Calculated properties

Task: estimate the HSE06 result for neutral V_O (site 2 of 5) in As1 Mg2 O7 P1 [No. 8] (simulation box of 55 atoms).
Answer: calculated widest DOS gap near the Fermi level EF 5.735 eV and calculated highest occupied to lowest unoccupied eigenvalue gap 5.735 eV

Q: What does PBEsol give for Sn substituting for Al in K2AlH5 [P4/mmm] (1 in 4) (remark: doubtful: the moment doesn't fit the electron count, so bands are partly filled on this k-mesh)?
A: The calculated widest DOS gap near the Fermi level EF is 1.059 eV and the calculated highest occupied to lowest unoccupied eigenvalue gap is 0.000 eV.

Q: What does TASK give for R-phase BiFeO3?
A: The calculated widest DOS gap near the Fermi level EF is 2.457 eV and the calculated highest occupied to lowest unoccupied eigenvalue gap is 2.457 eV.

Task: estimate the LDA result for S_O (site 1 of 3) in cadmium zinc oxide CdZn3O4 [No. 31] (1 out of 16).
Answer: calculated widest DOS gap near the Fermi level EF 0.519 eV and calculated highest occupied to lowest unoccupied eigenvalue gap 0.519 eV
When CdZn3O4 (alloy, P63mc) is measured, the band gap is 2.46 eV (film, near-band-edge luminescence).

Task: estimate the HSE06+D3(BJ) result for hexagonal GaTe [No. 194].
Answer: calculated widest DOS gap near the Fermi level EF 0.601 eV and calculated highest occupied to lowest unoccupied eigenvalue gap 0.601 eV
Measurements on GaTe (P63/mmc) find a smallest direct gap of 1.45 eV (film, optical transmission).

Q: What does GW (G0W0 from r2SCAN) give for Al2 P1 Sb1 [No. 8]?
A: The calculated widest DOS gap near the Fermi level EF is 1.501 eV and the calculated highest occupied to lowest unoccupied eigenvalue gap is 1.501 eV.

Q: What does DD-RSH-CAM give for InCdGaF6 [P312]?
A: The calculated widest DOS gap near the Fermi level EF is 5.522 eV and the calculated highest occupied to lowest unoccupied eigenvalue gap is 5.522 eV.

Task: estimate the r2SCAN result for MgGa5AlN2P5 [P1] (far pair).
Answer: calculated widest DOS gap near the Fermi level EF 1.064 eV and calculated highest occupied to lowest unoccupied eigenvalue gap 0.000 eV

Q: What does HSE12 give for Al_Pt in Ba-Sr-Pt compound BaSrPt [No. 216] (1 out of 8) (remark: doubtful)?
A: The calculated widest DOS gap near the Fermi level EF is 0.213 eV, the calculated highest occupied to lowest unoccupied eigenvalue gap is 0.213 eV, the total magnetization of the cell is 1 μB and the largest on-site spin moment is 0.059 μB.

Task: estimate the PBEsol result for neutral Ca_Zn in barium calcium zinc selenide BaCa2ZnSe4 [No. 63] (simulation box of 32 atoms).
Answer: calculated widest DOS gap near the Fermi level EF 1.727 eV and calculated highest occupied to lowest unoccupied eigenvalue gap 1.727 eV

Task: estimate the HSE06 result for the strontium yttrium telluride SrY2Te4 [No. 10].
Answer: calculated widest DOS gap near the Fermi level EF 1.408 eV and calculated highest occupied to lowest unoccupied eigenvalue gap 1.408 eV

Task: estimate the HSE06 result for neutral Al_i in scandium indium aluminum nitride Sc3In3Al2N8 [No. 156] (simulation box of 32 atoms).
Answer: calculated widest DOS gap near the Fermi level EF 1.158 eV and calculated highest occupied to lowest unoccupied eigenvalue gap 0.000 eV